Calculated properties

- AlBaHSi [P3m1, trigonal]: PBEsol (remark: without LO-TO splitting) top optical phonon 1231 cm-1
- ordered Sn₀.₅Si₀.₅O₂ [Cmmm, orthorhombic]: LDA computed band gap 2.49 eV
- ordered PtGe₀.₅Si₀.₅ [Pmc2₁, orthorhombic], [100], [001] shear strain component = +1.5%: PBE density of states within about 0.2 eV of the Fermi level 0.247 states/eV per atom, energy relative to the unstrained cell 0.556 meV/atom, shear stress 0.743 GPa
- IrPtSi₂ [Pmm2, orthorhombic]: PET-OMat-S (machine-learned potential) bulk modulus 191 GPa
- δ-WN [P-6m2], -0.75% biaxial strain in the (0001) plane: PBEsol density of states within about 0.2 eV of the Fermi level 0.496 states/eV per atom, mean Fermi velocity 7.298 10⁵ m/s, energy relative to the unstrained cell 2.270 meV/atom, mean in-plane stress, positive in tension -4.925 GPa
- AgCuSn [P3m1, trigonal]: MACE-MPA-0 (machine-learned potential) bulk modulus 64 GPa
- Pb3ZrTi2O9 [P4mm], +3% uniaxial strain along [110]: r2SCAN0 computed smallest direct gap 4.814 eV
- cubic NaO₃Ta [Pm-3m, cubic], -1.5% strain applied along the [001] axis: PBE (remark: without LO-TO splitting) top optical phonon 618 cm-1
- HfTi3O8 [Cmmm], +4.5% biaxial strain in the (010) plane, other dimensions held: GFN1-xTB (tight binding) mean electron mass 1.73 m_e
- Ti6CN5 [C2/m]: MACE-MPA-0 (machine-learned potential) shear modulus (Hill average) 189.2 GPa, Young's modulus (Hill average) 458.9 GPa, Poisson's ratio (Hill average) 0.213, longitudinal speed of sound in a polycrystal 9.858 km/s, transverse speed of sound in a polycrystal 5.955 km/s, elastic Debye temperature 923.0 K
- CoMnNi₆ [Pmm2, orthorhombic]: MACE-MPA-0 (machine-learned potential) lowest optical phonon at the zone centre (negative if imaginary) 126.8 cm⁻¹
- B₂NP [P3m1, trigonal]: HSE06 computed smallest direct gap 1.848 eV
- TaV [Cmmm, orthorhombic]: r²SCAN density of states within about 0.2 eV of the Fermi level 1.644 states/eV per atom, mean Fermi velocity 3.998 10⁵ m/s
- HfZrC2 [R-3m]: PBE density of states within about 0.2 eV of the Fermi level 0.147 states/eV per atom
- MgO₂Sn [P4mm, tetragonal], at the lattice parameters of CdSnO₂: PBEsol0 computed smallest direct gap 3.168 eV
- GaO₄P [I-4, tetragonal]: r²SCAN volume 14.9 Å³/atom; vs experimental value: GaO4P (P3121): volume = 12.74 Å³/atom (293 K, diffraction)
- Cr₃KO₈ [C2/m, monoclinic], +2% strain applied along the [001] axis: PBEsol (remark: doubtful: the gap is so narrow that the bands may be inverted) hole mass (harmonic mean over directions) 2.416 m_e
- BaO₆PbSn₂ [Amm2, orthorhombic], -3% (100) biaxial strain: PBEsol energy relative to the unstrained cell 25.70 meV/atom, mean in-plane stress, positive in tension -10.53 GPa
- CdCu₃O₈SiSn [R3m, rhombohedral], under biaxial strain of -3% in the (0001) plane, other dimensions fixed: PBEsol mean distance to the nearest neighbour 1.838 Å, shortest distance from Cu to its first shell of neighbours 1.909 Å, longest distance from Cu to its first shell of neighbours 2.224 Å
- tetragonal OSn, Cmce symmetry prior to optimization: PBE+D3(BJ) elastic constant C33 39.88 GPa, elastic constant C44 28.96 GPa, energy relative to the P4/nmm structure 0.00 meV/atom
- CrSSe, sheet, on the lattice of VSSe: MS2 density of states within about 0.2 eV of the Fermi level 0.497 states/eV per atom, spin polarisation near the Fermi level 68.72 %, largest spin moment on one atom 2.404 μB
- As₂TaW [Pmm2, orthorhombic]: optB88-vdW (remark: without LO-TO splitting) top optical phonon 263 cm-1
- CdZnSn2O6 [R3], +2.25% uniaxial strain along [0001]: PBEsol mean transverse strain -0.480 %
- Na3Hg [Fm-3m], at 3 GPa: PBEsol lowest optical phonon at the zone centre (negative if imaginary) 92.43 cm⁻¹